DFT results

compound & symmetry & system & method & remark & result & lab value \\
\hline
zinc blende gallium(III) nitride & F-43m & -3% biaxial strain in the (110) plane, other dimensions held & GFN1-xTB (tight binding) & - & energy relative to the unstrained cell 18.43 meV/atom; mean in-plane stress, positive in tension -8.151 GPa & - \\
rhombohedral Lu$_2$Y$_2$GaN$_5$ & R-3m & - & PBE0 & - & calculated band gap 2.05 eV & - \\
orthorhombic W$_2$Mo$_4$RuAg & Pmmm & - & optPBE-vdW & - & calculated band gap 0.00 eV & - \\
cubic InNbO$_4$ (indium niobate) & F-43m & - & SevenNet-0 (machine-learned potential) & - & formation energy -2.08 eV/atom & - \\
monoclinic Ti$_2$TaV$_3$C$_4$ & C2 & - & PBEsol & doubtful: it relaxed to a cell whose proportions differ from the given one's by over 8% & longitudinal speed of sound in a polycrystal 7.577 km/s; transverse speed of sound in a polycrystal 4.469 km/s; elastic Debye temperature 657.5 K & - \\
MoSnO4 & P213 & - & PBEsol & - & lowest optical phonon at the zone centre (negative if imaginary) 47.99 cm⁻¹ & - \\
Rb2NaAgTiSe4 & C222 & - & rVV10 & - & formation energy -1.05 eV/atom & - \\
orthorhombic Cd$_3$S$_2$Se & Cmc2$_1$ & - & PBEsol & - & calculated smallest direct gap 0.901 eV & - \\
hexagonal CaO (calcia) & P6$_3$/mmc & +0.75% biaxial strain in the (0001) plane & HSE06 & - & calculated smallest direct gap 5.069 eV & unstrained CaO (phase not stated): smallest direct gap 6.88 eV (2 K, at X) \\
Al4BP5 & I-4m2 & - & r2SCAN & without LO-TO splitting & highest zone-center phonon frequency 631 cm-1 & - \\
CsCl-type KH & Pm-3m & -1.2% biaxial strain in the (001) plane & r2SCAN & - & volume 18.6 Å³/atom & unstrained KH (Fm-3m): volume 23.15 Å³/atom (diffraction) \\
Ag3Pd & Pm-3m & on the lattice of Ag3Cu & HSE06 & without LO-TO splitting & highest zone-center phonon frequency 187 cm-1 & - \\